First-principles data

- A-type La2O3, +2% uniaxial strain along [1-100]: DD-RSH-CAM calculated minimum direct band gap 6.478 eV; vs expt.: La2O3 (C-form, Ia-3): optical gap 5.6 eV (film, onset of strong absorption, UV absorption edge)
- Zr2V2CN3 (Cmmm): r2SCAN calculated band gap 0.00 eV
- Rb4SSe (P4/mmm): PET-MAD-S 1.6 (machine-learned potential) lowest optical phonon frequency at Γ (imaginary shown as negative) 50.93 1/cm
- Ti2NbV2Fe (C2/m): PET-OMat-S (machine-learned potential) bulk modulus B 159 GPa
- BeZn3S3Se (R3m): PET-OMat-S+D3(BJ) (machine-learned potential) E_form -0.85 eV atom⁻¹
- Hf2Sn (P63/mmc): MS0 (remark: doubtful) average DOS within approximately ±0.2 eV of the Fermi level 0.393 states/eV per atom
- Cs2MoF5 (P4/mmm), -1.5% biaxial strain in the (001) plane: HSE06 (remark: not the ground state) total magnetic moment per atom 0.38 Bohr magnetons per atom
- LaZrBiO6 (P312), on the lattice of LaZrSbO6: HLE17 calculated band gap 2.49 eV
- KN3 (R-3m): PET-MAD-S 1.6 (machine-learned potential) lowest optical phonon frequency at Γ (imaginary shown as negative) 138.4 1/cm
- VCoSb (F-43m), at 2.5 GPa: r2SCAN (remark: doubtful) total magnetic moment per atom 0.33 Bohr magnetons per atom; vs expt.: VCoSb (C1b, F-43m) at ambient pressure: saturation moment per atom 0.06 μB (annealed at 850 C, weak itinerant ferromagnet, static magnetization)
- CaPb3Te2Br4 (Pm): TASK directionally averaged hole effective mass (harmonic mean) 1.566 m0
- CsRb2InBr4 (P2/m): PET-OMat-S (machine-learned potential) E_form -1.60 eV atom⁻¹
- ZrTe (P-6m2), +1.5% uniaxial strain along [11-20]: PBEsol cell volume per atom 23.4 Å3/atom; vs expt.: unstrained ZrTe (P-6m2): volume 23.63 Å³/atom (diffraction)
- Y4AsTe3 (Cmmm): r2SCAN (remark: without LO-TO splitting) maximum zone-center phonon frequency (no LO-TO splitting) 213 1/cm
- CoBiS (Pmn21): PET-OMat-S (machine-learned potential) polycrystalline shear modulus in the Voigt-Reuss-Hill approximation 56.34 GPa, E_Hill 143.0 GPa, isotropic Poisson ratio (VRH) 0.269, longitudinal sound speed in the polycrystalline material 4.445 km/s, S-wave velocity of the polycrystalline material 2.497 km/s, Debye temperature ΘD from the average sound velocity 313.5 K
- AgCuIn2Te4 (I-4), at 4 GPa: HSE06 calculated minimum direct band gap 1.193 eV
- PtSnSe (Pca21): r2SCAN cell volume per atom 21.0 Å3/atom
- ordered W0.5Mo0.5Pt (P4/mmm): HSE06 cell volume per atom 15.0 Å3/atom
- MnGaGe (P4/nmm), -2.4% uniaxial strain along [100]: r2SCAN unit cell dimension c 5.910 Å, ρ 7.017 g/cm^3, mean nearest-neighbour (NN) spacing 2.513 Å, distance from gallium to the closest atom in its first coordination shell 2.483 Å, maximum first-shell bond length around gallium 2.813 Å, average lateral strain 0.360 %; vs expt.: unstrained MnGaGe (Cu2Sb type, P4/nmm): a = 3.963, c = 5.895 Å
- SrAuBi (P63/mmc): optB88-vdW cell volume per atom 30.3 Å3/atom; vs expt.: volume 28.80 Å³/atom (diffraction)
- RuAl2 (Fddd), +1% biaxial strain in the (100) plane, other dimensions held: PBEsol ΔE vs. the undeformed cell 3.740 meV per atom, mean biaxial stress (tension positive) 4.263 GPa
- InAu2Sb (Pmmm): HSE06 mean Fermi velocity ⟨vF⟩ 12.78 10⁵ m/s
- β-Ga2O3 (C2/m): PBEsol (remark: without LO-TO splitting) maximum zone-center phonon frequency (no LO-TO splitting) 734 1/cm; vs expt.: highest zone-centre phonon 767.3 cm⁻¹ (beta, monoclinic, 293 K, polarized micro-Raman)
- Cu3WAs2 (P-4m2): HSE06 E_form 0.08 eV atom⁻¹